Calculated properties

Crystal  Symmetry  Case  Functional  Remark  Result  experiment
ScIrRhGa  F-43m, cubic  -  LDA (VWN)  -  density of states within about 0.2 eV of the Fermi level 0.176 states/eV per atom; mean Fermi velocity 4.426 10⁵ m/s  -
V4ZnC2S  P-6m2, hexagonal  -  PBEsol  -  lowest optical phonon at the zone centre (negative if imaginary) 104.9 cm⁻¹; resistivity from phonons at 300 K (in the basal plane) 37.67 μΩ cm; resistivity from phonons at 300 K (along c) 46.76 μΩ cm; electron-phonon coupling constant λ 0.420; electrons' mean free path at 300 K 3.619 nm  -
AgGaGeSe4  I-4, tetragonal  +1.2% [100] uniaxial strain  PBEsol  doubtful  static dielectric constant 12.3  -
AgSn2Te3  Immm  +2% uniaxial strain along [010]  rMS-RPBEl  -  volume 29.2 Å³/atom  -
Zr2InZn  P4/mmm, tetragonal  -  PET-OMAD-S (machine-learned potential)  -  volume 19.5 Å³/atom  -
Ta3TiV2N6  P-6, hexagonal  -  PET-OMAD-S (machine-learned potential)  without LO-TO splitting  highest zone-center phonon 713 cm-1  -
Cs3Li3As2  R-3m  -  LDA  -  bulk modulus 18 GPa  -
WC-type tantalum nitride  -  ε_biax = +1.5% in the (10-10) plane  MS-B86bl  -  volume 11.0 Å³/atom  unstrained TaN (P-6m2): volume = 10.78 Å³/atom (diffraction)
Zr2Ta2SiGe  Imma  +2% biaxial strain in the (001) plane  HSE06  without LO-TO splitting  highest zone-center phonon 347 cm-1  -
Yb4Sb2O  I4/mmm, tetragonal  constrained to the Eu4Sb2O lattice  PBEsol  without LO-TO splitting  highest zone-center phonon 263 cm-1  -
SrCaCdAsSb  Cmc2_1, orthorhombic  -  r²SCAN  -  hole mass (harmonic mean over directions) 0.313 m_e; highest zone-centre vibration of the computed cell 216.7 cm⁻¹  -
CdSe  Fm-3m  +2.4% biaxial strain in the (110) plane  HSE06  doubtful  calculated smallest direct gap 1.443 eV  unstrained CdSe (hexagonal, P63mc): band gap = 1.7 eV
Ti2TaNbC4  Pmmm, orthorhombic  -  PBEsol  -  bulk modulus 302 GPa  -
ZrNbSb  I4/mmm, tetragonal  ε_biax = -1% in the (100) plane  PET-MAD-S 1.6 (machine-learned potential)  without LO-TO splitting  highest zone-center phonon 219 cm-1  -
WCoPt  Imm2, orthorhombic  +1% [010] uniaxial strain  PET-OMat-S (machine-learned potential)  -  energy relative to the unstrained cell 0.572 meV/atom; uniaxial stress, positive in tension 1.423 GPa  -
Bi2AsS  R-3m  -  WC  -  density of states within about 0.2 eV of the Fermi level 0.456 states/eV per atom; mean Fermi velocity 8.939 10⁵ m/s  -
Mg6GaAl  P4/mmm, tetragonal  -  r2SCAN+SOC  -  formation energy -0.03 eV/atom  -
NbNiCuAl  F-43m  -  SCAN  -  density of states within about 0.2 eV of the Fermi level 0.514 states/eV per atom; mean Fermi velocity 4.019 10⁵ m/s  -
YTl2BiSe4  P2/m  -  evGW0@r2SCAN  -  calculated band gap 0.97 eV  -
TiAu4  I4/m, tetragonal  -0.75% [100] uniaxial strain  EAM (force field)  -  lowest optical phonon at the zone centre (negative if imaginary) 71.62 cm⁻¹  -
CsNaAg2Se2  P-3m1, trigonal  -  HSE06  -  calculated smallest direct gap 1.072 eV  -
TiTe2  P63mc  -  r2SCAN+D3(BJ)  -  density of states within about 0.2 eV of the Fermi level 0.436 states/eV per atom  -
BaRuCdH6  Cm, monoclinic  -  MVS  -  electron effective mass 1.00 m_e  -
SnHfSiGeO7  P1, triclinic  -  r²SCAN  -  volume 13.1 Å³/atom  -
KBa2TlI6  R3, rhombohedral  -  r²SCAN  -  formation energy -1.85 eV/atom  -
Ca4N2ClI  P-6m2, hexagonal  -  LDA  without LO-TO splitting  highest zone-center phonon 510 cm-1  -
CsAg2Cl3  Immm  -  r²SCAN  -  lowest optical phonon at the zone centre (negative if imaginary) 32.40 cm⁻¹  -
Ba2NF  R-3m  at 8 GPa  HSE06  -  calculated band gap 1.60 eV  -
VPSe  Immm, orthorhombic  -  r²SCAN  doubtful  formation energy -0.62 eV/atom  -
Li2AgCu2  I4/mmm, tetragonal  -  r²SCAN  -  volume 13.4 Å³/atom  -
CsCaAs  P4/nmm, tetragonal  -  DD-r2SCANH  -  calculated smallest direct gap 2.912 eV  -
Ti6Nb2VZn3  Cmmm  +1.2% biaxial strain in the (001) plane  r²SCAN  -  lattice constant a 4.598 Å; lattice constant b 13.83 Å; lattice constant c 6.108 Å; density 6.159 g/cm³; mean distance to the nearest neighbour 2.728 Å; shortest distance from V to its first shell of neighbours 2.704 Å  -